Simulation summary

| compound | symmetry | system | experiment | theory | remark | result |
|---|---|---|---|---|---|---|
| Mg2Pd6Pt(301) slab | P4_2/mnm | - | - | r²SCAN | - | electron work function 4.8 eV |
| Sc2AsP | R-3m | - | - | r²SCAN | - | bulk modulus K 97 GPa |
| CuCd4O5 | C2/c | - | - | r²SCAN+U | - | shear modulus 50 GPa; Young's modulus of elasticity 135 GPa |
| Ta2O5(CO2) | P-1 | - | - | r²SCAN+rVV10 | - | density 6.56 g/cc; decomposition energy (negative if stable) 45 meV/atom; energy of cohesion 7.00 eV atom⁻¹ |
| NdMnN2 | Pmmn | - | - | r²SCAN | - | density 7.33 g/cc; decomposition energy (negative if stable) -27 meV/atom |
| Na4CdOF4 | I4/mmm | - | - | r²SCAN | - | E_form -2.6 eV atom⁻¹ |
| Mg3FeInN4 | C222_1 | - | - | r²SCAN | - | density 4.30 g/cc; decomposition energy (negative if stable) 185 meV/atom; energy of cohesion 3.88 eV atom⁻¹ |
| GeI2(111) slab | Fd-3m | - | - | r²SCAN | may be polar | γ_surf 0.2 J/m² |
| B1 HfN | - | - | bulk modulus 306 GPa (rock salt, from single-crystal elastic constants), shear modulus 141 GPa (isotropic average), Young's modulus 411 GPa (rock salt) | HSE | - | bulk modulus K at the HSE06 level 288 GPa; elastic shear modulus μ at the HSE06 level 170 GPa; HSE06 Young's modulus 426 GPa |
| LaYSiS5 | P2_1/c | - | - | r²SCAN+rVV10 | - | net magnetization 0.0 μB per atom |
| La3Rh2Pt | P63/mcm | - | - | r²SCAN | - | density 8.68 g/cc; decomposition energy (negative if stable) 140 meV/atom; energy of cohesion 5.55 eV atom⁻¹; DOS(EF) 0.48 per eV per atom |
| Ta5Ni2C5(110) slab | I4/mmm | spin-paired calculation | - | r²SCAN | - | electron work function 3.9 eV |
| V3P | P42/n | no spin | - | r²SCAN | - | density 5.99 g/cc; energy of cohesion 5.09 eV atom⁻¹; DOS(EF) 0.644 per eV per atom |
| ScAl35N36 | P3m1 | - | - | GW (G0W0@r²SCAN) | - | calculated VBM–CBM gap 6.3 eV |
| RuVO5 | Pmm2 | - | - | r²SCAN+rVV10 | - | net magnetization 0.0 μB per atom |
| ThMn2Al3 | P6/mmm | - | - | r²SCAN | - | calculated VBM–CBM gap 0.0 eV |
| ScHf3N5 | Cmcm | - | - | r²SCAN | - | volume per atom 12 Å^3/atom |
| Mg2SnS4 | I-4 | - | - | r²SCAN+rVV10 | - | net magnetization 0.0 μB per atom |
| Mn23Si6 | Fm-3m | double counting: fixed, bands: pbesol, kelvin: 600 | - | PBEsol+DMFT at 600 K with a fixed double counting, paramagnetic | - | paramagnetic DMFT band gap 0.0 eV; largest persistent on-site moment along one axis in the paramagnetic DMFT solution 2.87 μB; maximum DMFT instantaneous local moment √⟨m_z²⟩ 3.19 μB |
| Au2RuMoO6 | P3 | - | - | r²SCAN | - | volume per atom 13 Å^3/atom |
| YGe3N3 | P-31m | - | - | r²SCAN | - | density 5.12 g/cc; decomposition energy (negative if stable) 350 meV/atom; energy of cohesion 4.60 eV atom⁻¹ |
| Au2TaF3 | C2/m | - | - | r²SCAN | - | net magnetization 0.0 μB per atom |
| FrNdCdPo2Te(041) slab | Cmcm | - | - | r²SCAN+rVV10 | - | γ_surf 0.4 J/m² |
| LaMnSbTe | P4/nmm | - | - | r²SCAN+rVV10 | - | density 5.51 g/cc; decomposition energy (negative if stable) 171 meV/atom; energy of cohesion 4.21 eV atom⁻¹; DOS(EF) 0.31 per eV per atom |
| BeAlO(PO4) | Pnma | - | - | HSE | - | HSE06 Young's modulus 256 GPa; elastic shear modulus μ at the HSE06 level 103 GPa; bulk modulus K at the HSE06 level 161 GPa; specific modulus of elasticity 79.2 GPa cm³/g |
| AgOF | P-1 | - | - | DFT (HSE06) | - | energy gap Eg of the HSE06 starting point for one-shot GW 1.80 eV |
| LiNd2RuO6 | P2_1/c | - | - | r²SCAN | - | E_form -2.7 eV atom⁻¹ |
| Ag2HfSiO5 | P21/c | - | - | r²SCAN | - | volume per atom 13 Å^3/atom |
| ThC | Cmcm | - | ThC (Fm-3m): volume 24.46 Å³/atom (diffraction) | r²SCAN | - | volume per atom 20 Å^3/atom |
| Cu3SF | Pnma | - | - | r²SCAN+rVV10 | - | volume per atom 13 Å^3/atom |
| Hf2Nb2Mn6GaAl(11-22) slab | P-3m1 | - | - | r²SCAN | - | electron work function 4.0 eV |
| Mn9CoGe4(100) slab | I222 | - | - | r²SCAN | - | electron work function 4.1 eV |